monoclinic CrMn<sub>3</sub>P<sub>4</sub> (chromium manganese phosphide) (Pm, #6)
functional: HSE06 hybrid DFT
calculated energy gap: 0.00 eV

orthorhombic K<sub>4</sub>F<sub>3</sub>Br (Pmmm, #47)
functional: GGA-PBEsol
remark: doubtful
harmonic mean of the directional hole effective masses: 1.385 m_e

rhombohedral W<sub>2</sub>Ca<sub>6</sub>N<sub>6</sub>O (R-3, #148)
functional: GGA-PBEsol
mean atomic volume: 16.0 Å³/atom

hexagonal VS (vanadium sulfide) (P6<sub>3</sub>mc, #186), parallel magnetic moments
functional: GGA-PBEsol
mean atomic volume: 18.7 Å³/atom
experiment: VS (P63/mmc): volume 14.21 Å³/atom (diffraction)

rhombohedral NiTiO<sub>3</sub> (nickel titanium oxide) (R32, #155)
functional: SevenNet-l3i5 (machine-learned potential)
remark: not the ground state
mean atomic volume: 10.3 Å³/atom
experiment: NiTiO3 (R-3): volume 10.11 Å³/atom (diffraction)

trigonal La<sub>2</sub>SiBr<sub>2</sub> (P-3m1, #164)
functional: r2SCAN+D3(BJ)
remark: doubtful
harmonic mean of the directional hole effective masses: 0.998 m_e

monoclinic MoVPt<sub>2</sub>Se<sub>8</sub> (molybdenum vanadium platinum selenide) (P2, #3)
functional: rev-vdW-DF2
density of states within about 0.4 eV of the Fermi energy: 0.416 states/eV per atom
spin polarization around the Fermi energy: -8.19 %
highest spin moment of any atom: 0.614 Bohr magnetons

monoclinic BiSeI (P2<sub>1</sub>/m, #11), under biaxial strain of +1% in the (100) plane, other dimensions fixed
functional: DFT-LDA
calculated energy gap: 1.18 eV
experiment: unstrained BiSeI (Pnma): optical gap 1.3 eV (light polarised E parallel to c)

rhombohedral MgCdZn<sub>2</sub>O<sub>4</sub> (magnesium cadmium zinc oxide) (R3m, #160), uniaxially strained by +1% along [0001]
functional: MACE-MPA-0 (machine-learned potential)
ΔE vs. the undeformed cell: 0.668 meV per atom
uniaxial stress σ (positive in tension): 1.598 GPa

hexagonal MoWSeTe<sub>3</sub> (P-6m2, #187)
functional: revTPSS
remark: doubtful
harmonic mean of the directional hole effective masses: 0.716 m_e

rhombohedral Rb<sub>2</sub>KAu<sub>3</sub>Bi<sub>2</sub> intermetallic (R-3m, #166)
functional: GGA-PBEsol
formation energy: -0.31 eV per atom

hexagonal Rb<sub>2</sub>KAs (rubidium potassium arsenide) (P6<sub>3</sub>/mmc, #194), +0.5% (0001) biaxial strain
functional: GGA-PBEsol
density of states within about 0.2 eV of the Fermi energy: 0.625 states/eV per atom
ΔE vs. the undeformed cell: 0.170 meV per atom
⟨σ<sub>∥</sub>⟩ (tension positive): 0.153 GPa

ordered Sr0.5Ca0.5Y2O4 (Amm2, orthorhombic), ε_biax = -2.4% in the (001) plane
functional: PET-OMAD-S (machine-learned potential)
ΔE vs. the undeformed cell: 12.41 meV per atom
⟨σ<sub>∥</sub>⟩ (tension positive): -5.984 GPa

hexagonal Cs<sub>5</sub>KAs<sub>2</sub> (cesium potassium arsenide) (P-6m2, #187)
functional: SevenNet-0 (machine-learned potential)
Hill shear modulus: 3.73 GPa
aggregate Young's modulus Y (VRH): 9.96 GPa
C<sub>11</sub>: 16.09 GPa
C<sub>12</sub>: 10.96 GPa
C<sub>13</sub>: 6.51 GPa
C<sub>33</sub>: 12.74 GPa

tetragonal CoPt<sub>2</sub>Fe intermetallic (P4/mmm, #123)
functional: WC
density of states within about 0.2 eV of the Fermi energy: 0.917 states/eV per atom
mean carrier speed at the Fermi energy: 3.603 10⁵ m/s
spin polarization around the Fermi energy: -56.56 %
highest spin moment of any atom: 2.830 Bohr magnetons
orbital moment of the most magnetic element: 0.090 Bohr magnetons

hexagonal TiRuSi (titanium ruthenium silicide) (P-62m, #189)
functional: mBEEF
density of states within about 0.2 eV of the Fermi energy: 0.545 states/eV per atom